DFT results

In experiments on Al0.5In0.5P (alloy, F-43m), the smallest direct gap is 2.69 eV (film, 5 K).
Task: estimate the GW (G₀W₀@PBE) result for InAlP$_2$ in P$\bar{4}$m2, #115 (-1% biaxial strain parallel to (001)).
Answer: computed minimum direct energy gap 2.049 eV

Experiment gives unstrained GeO2 (rutile, P42/mnm) a band gap of 4.68 eV.
Q: What does HSE06 give for rutile germanium(IV) oxide (ε$_{biax}$ = +2.25% in the (001) plane, all other strains zero)?
A: The computed minimum direct energy gap is 2.323 eV.

Q: What does r²SCAN+D3(BJ)-ATM give for Sr$_2$ZrTiO$_6$ in I4/m, #87 (uniaxially strained by +0.5% along [001])?
A: The computed minimum direct energy gap is 3.134 eV.

Q: What does PBE give for cubic perovskite GeTiO$_3$?
A: The computed minimum direct energy gap is 2.149 eV.

Task: estimate the PBE result for CsBiO2 in R-3m.
Answer: computed minimum direct energy gap 1.479 eV

Q: What does HSE06@PBE give for BiPF$_{10}$ in P$\bar{1}$, #2?
A: The computed minimum direct energy gap is 3.925 eV.

Q: What does HSE06@PBE give for Ca$_3$PH$_3$ in Pm$\bar{3}$m, #221?
A: The computed minimum direct energy gap is 4.050 eV.

Q: What does HSE06 give for HfTiS$_4$ in P$\bar{3}$m1, #164?
A: The computed minimum direct energy gap is 1.069 eV.

Measurements on PbTe (Fm-3m) find a smallest direct gap of 0.32 eV (rocksalt, 300 K, direct).
Q: What does GW (G₀W₀@PBE) give for rock-salt PbTe in Fm-3m?
A: The computed minimum direct energy gap is 0.947 eV.

Task: estimate the LAK result for YSc4InN6 in Cm (-1% biaxial strain in the (100) plane).
Answer: computed minimum direct energy gap 1.162 eV

When MgZnO2 (alloy, P63mc) is measured, the band gap is 4.5 eV (film).
Task: estimate the PBE result for MgZnO$_2$ in R3m, #160.
Answer: computed minimum direct energy gap 1.773 eV

Experimentally, unstrained TiO2 (anatase, I41/amd) has a smallest direct gap of 3.98 eV (experiment quoted from earlier work).
Q: What does r²SCAN+rVV10 give for titanium(IV) oxide in Pbcn, #60 (lattice parameters set to SnO$_2$ values)?
A: The computed minimum direct energy gap is 2.539 eV.

Q: What does PBE give for Pb$_2$ZrSnO$_6$ in P4/mmm, #123 (at a pressure of 15 GPa)?
A: The computed minimum direct energy gap is 2.525 eV.

Q: What does LDA give for niobium(IV) chloride in C2/m, #12?
A: The computed minimum direct energy gap is 0.940 eV.

Task: estimate the HSE06 result for LaMnBiO in P4/nmm, #129 (at a pressure of 4 GPa).
Answer: computed minimum direct energy gap 1.232 eV and largest local spin magnetic moment μ$_{spin}$ 4.301 μ_B

Task: estimate the PBE0 result for Sc3GaAlN5 in I4mm (+1.5% biaxial strain in the (001) plane).
Answer: computed minimum direct energy gap 2.162 eV

Q: What does GW (G₀W₀@PBE) give for Cs$_4$PCl in P$\bar{6}$m2, #187?
A: The computed minimum direct energy gap is 1.461 eV.

When GaP (F-43m) is measured, the smallest direct gap is 2.76 eV (E0 transition).
Task: estimate the GW (G₀W₀@PBE) result for gallium monophosphide.
Answer: computed minimum direct energy gap 2.654 eV

Q: What does PBE+U give for TiSn$_2$SiO$_8$ in P3m1, #156 (at a pressure of 2 GPa)?
A: The computed minimum direct energy gap is 3.230 eV.

Q: What does GW (G₀W₀@PBE) give for CdBeSSe in P3m1, #156?
A: The computed minimum direct energy gap is 1.950 eV.

Q: What does GW (G₀W₀@PBE) give for SrMg$_2$N$_2$ in P$\bar{3}$m1, #164 (ε$_{biax}$ = -3.6% in the (0001) plane, all other strains zero)?
A: The computed minimum direct energy gap is 2.944 eV.

Q: What does BLYP give for Pb$_2$HfTiO$_6$ in Imm2, #44?
A: The computed minimum direct energy gap is 2.811 eV.

As measured, AlP (zincblende, F-43m) has a smallest direct gap of 3.63 eV (at zone centre, extrapolated to 0 K).
Q: What does PBEsol give for wurtzite AlP in P63mc?
A: The computed minimum direct energy gap is 2.330 eV.

When Mo2Se3Te (alloy, P63/mmc) is measured, the optical gap is 1.42 eV (1 layer, photoluminescence peak).
Task: estimate the GW (G₀W₀@PBE) result for Mo$_2$Se$_3$Te in P3m1, #156 (+0.5% biaxial strain parallel to (0001)).
Answer: computed minimum direct energy gap 1.425 eV